First-principles data

According to optB88-vdW, clinopyroxene LiCrGe₂O₆ (space group No. 14) has a C33 of 165 GPa, a C44 of 56.6 GPa and a C66 of 64.4 GPa. Experiment gives Fe2SiO4 (Pnma) a bulk modulus of 128 GPa (fayalite, adiabatic). According to LDA, orthorhombic Fe₂SiO₄ (space group No. 62) has a bulk modulus B of 156 GPa. At the r2SCAN0 level, alabandite (MnS) (remark: in its own antiferromagnetic order) shows a magnetic moment of 0.0 Bohr magnetons per atom. Experimentally, Cu2MgSiS4 (Pmn21) has a band gap of 3.2 eV (orthorhombic). At the r2SCANh level, orthorhombic Cu₂MgSiS₄ (space group No. 31) shows a calculated minimum direct energy gap of 2.97 eV. Measurements on TaPd3 (I4/mmm) find a = 3.88, c = 7.978 Å (D022). According to GGA-PBE, D022 TaPd₃ (space group No. 139) has a unit-cell parameter a of 3.926 Å and a lattice parameter c of 8.066 Å. Experimentally, ZrCl3 (P63/mcm) has a = 6.36 Å (β-TiCl3 type, X-ray diffraction). At the vdW-DF3-opt2 level, ZrCl3 (space group P63/mcm) shows a unit-cell parameter a of 6.301 Å and a lattice parameter c of 6.019 Å. In experiments on ZnSe (F-43m), the electronic permittivity is 5.9. According to GGA-PBEsol, zinc-blende ZnSe (space group F-43m) (on the r2SCAN structure) (remark: on the structure from r²SCAN) has a high-frequency dielectric constant of 7.49. As measured, MgV2O6 (C2/m) has a = 9.296, b = 3.5, c = 6.741 Å (monoclinic brannerite-type, powder XRD, on the paper's own axes). According to vdW-DF-cx, brannerite-type MgV2O6 (space group C2/m) has a unit-cell parameter a of 9.283 Å, a unit-cell edge length b of 3.476 Å, a lattice parameter c of 6.696 Å and a crystallographic angle β of 113.34 deg. In experiments on TiO2 (I41/amd), the volume is 11.35 Å³/atom (298 K, diffraction). At the vdW-DF3-opt2 level, anatase TiO₂ (space group No. 141) shows an atomic volume of 11 Å3/atom. When RbBr (Fm-3m) is measured, the formation enthalpy is -2.016 eV/atom (B1, 298 K). At the r²SCAN level, NaCl-type RbBr shows an E_form of -2.0 eV/atom. Experimentally, LiGaS2 (Pna21) has a volume of 20.01 Å³/atom (diffraction). According to MS2, orthorhombic LiGaS₂ (space group No. 33) has an atomic volume of 20 Å3/atom. As measured, CdTe (F-43m) has a formation enthalpy of -22.1 kcal/mol (zincblende). According to OFR2, CdTe has an E_form of -0.5 eV/atom. When Al2O3 (R-3c) is measured, the band gap is 8.75 eV (α, corundum). At the B3LYP level, α-Al₂O₃ (space group No. 167) shows a calculated energy band gap of 8.4 eV. Experiment gives KI (Fm-3m) a C44 of 3.7 GPa (rocksalt). At the r²SCAN level, KI (space group Fm-3m) shows a C33 of 30.4 GPa, a C44 of 3.9 GPa and a C66 of 3.9 GPa. At the HSE06, corrected for spin-orbit coupling level, empressite (AgTe) shows an E_form of -0.1 eV/atom. In experiments on LiMnPO4 (Pnma), the ordered moment is 4.29 μB (for Mn). At the B3LYP level, lithiophilite (LiMnPO₄) shows a local spin moment on Mn of 4.25 μ_B. As measured, Cd2GeO4 (Pnma) has a volume of 13.54 Å³/atom (diffraction). According to r2SCAN0, olivine-type Cd₂GeO₄ has an atomic volume of 13 Å3/atom. Experiment gives Ba3Gd2P4S16 (Pbcn) a volume of 24.87 Å³/atom (293 K, diffraction). According to GGA-PBEsol, orthorhombic Ba₃Gd₂P₄S₁₆ (space group No. 60) has an atomic volume of 24 Å3/atom. Measurements on YMnO3 (P63cm) find a = 6.139, c = 11.39 Å (hexagonal). At the revPBE level, h-YMnO₃ (space group No. 185) shows a unit-cell parameter a of 6.199 Å and a lattice parameter c of 11.556 Å. When Tl4CdI6 (P4/mnc) is measured, the band gap is 2.8 eV. At the LDA level, tetragonal Tl₄CdI₆ (space group No. 128) shows a calculated energy band gap of 1.6 eV. According to r2SCANh, crednerite CuMnO₂ has an E_form of -1.5 eV/atom. Experimentally, Cs4PbBr6 (R-3c) has an optical gap of 3.9 eV (Pb2+ A-band transition energy). According to BEEF-vdW, zero-dimensional perovskite Cs4PbBr6 (space group R-3c) has a calculated energy band gap of 3.9 eV. At the optB88-vdW level, cubic Ru₂VGe (space group No. 225) shows a calculated energy band gap of 0.0 eV. Experiment gives CuInTe2 (I-42d) a volume of 29.33 Å³/atom (diffraction). According to r2SCAN+rVV10, CuInTe2 (space group I-42d) has an atomic volume of 30 Å3/atom.